Computed values

DFT-HSE06 run on Y₂Te₅O₁₃ in P-1 finished: E_f = -1.73 eV per atom
G₀W₀@r²SCAN run on Cd2Si2AsP3 in C2 finished: calculated G₀W₀ quasiparticle band gap = 2.00 eV
DFT-r2SCAN run on FeCo₆Al₅ in Cmmm finished: E_f = -0.46 eV per atom
DFT-r2SCAN run on Mn4RuSi3 in P-31m finished: total magnetic moment per atom = 1.66 Bohr magnetons per atom
DFT-HSE06 run on La₁₁YIn₂₀O₄₈ in F222 finished: total magnetic moment per atom = 0.00 Bohr magnetons per atom
r²SCAN+rVV10 run on PbMgCdO₄ in Imma finished: V/N = 13.3 Å³/atom
DFT-r2SCAN run on CaLaCo₄As₄ in P4/mmm finished: shear modulus = 53 GPa, E-modulus = 134 GPa
r²SCAN+rVV10 run on EuZn₂Sn₂ in P4/nmm, (201) slab finished: work function Φ = 3.82 eV
r²SCAN+rVV10 run on Sc₂InSe in P6₃/mmc finished: total magnetic moment per atom = 0.00 Bohr magnetons per atom
DFT-r2SCAN run on Ti₂WGa in Fm-3m, (110) slab finished: work function Φ = 4.53 eV
r²SCAN+rVV10 run on Y3Pd2Ag3 in Cmcm, (114) surface finished: surface energy per unit area = 1.30 J m⁻²
r²SCAN+rVV10 run on Y₂ScN₃ in P-3m1 finished: crystal density = 5.44 g cm⁻³, E_hull (compound itself excluded from the hull) = 51 meV per atom, cohesive energy per atom = 6.61 eV per atom
r²SCAN+rVV10 run on Bi₇ZrSb₂₄Se₄₈ in Cm finished: total magnetic moment per atom = 0.00 Bohr magnetons per atom
DFT-r2SCAN run on MnGa2S4 in I-4 finished: E_f = -0.92 eV per atom
r²SCAN+U run on Mn3WO6 in R-3 finished: volume increase of the Li-filled structure relative to the unfilled host = 6.3 %, average Li insertion potential vs. Li metal = 1.26 V, E_hull of the Li-filled phase (that phase excluded from the hull) = 101 meV per atom, inserted Li per f.u. = 1.5, avg. E_bind per interstitial Li atom = 1.26 eV
r²SCAN+rVV10 run on La₃AuN in Pnma finished: K0 = 78 GPa
DFT-r2SCAN run on LiAu₃Ga in P2₁/m, spin-restricted finished: crystal density = 13.10 g cm⁻³, cohesive energy per atom = 3.26 eV per atom, Fermi-level density of states = 0.278 per eV per atom
DFT-r2SCAN run on CsBO₂ in R-3c finished: V/N = 18.9 Å³/atom [experiment: volume 18.71 Å³/atom (diffraction)]
DFT-r2SCAN run on Y₃MnCo₈ in R3m finished: E_f = -0.10 eV per atom
r²SCAN+U run on CaMn8O16 in Pc (remark: the magnetic order is undecided) finished: total magnetic moment per atom = 0.00 Bohr magnetons per atom
DFT (LDA) run on Pt₂CuSn in I4/mmm finished: crystal density = 15.92 g cm⁻³, E_hull (compound itself excluded from the hull) = 35 meV per atom, Fermi-level density of states = 0.26 per eV per atom
RPBE run on AgGeSiAs₃ in Cm, (001) slab finished: RPBE adsorption energy of O = 0.10 eV, DFT-RPBE CO adsorption energy = -0.13 eV, RPBE adsorption energy difference ΔE_O − ΔE_CO = 0.24 eV
DFT-r2SCAN run on Nd₃ErO₆ in R-3 (remark: 4f moments left out) finished: total magnetic moment per atom = 0.00 Bohr magnetons per atom
HSEsol run on Li₇FeTa₈O₂₄ in P1 (remark: the magnetic order is undecided) finished: maximum atomic magnetic moment μ_max = 3.08 μB, magnetisation μ0M = 0.00 T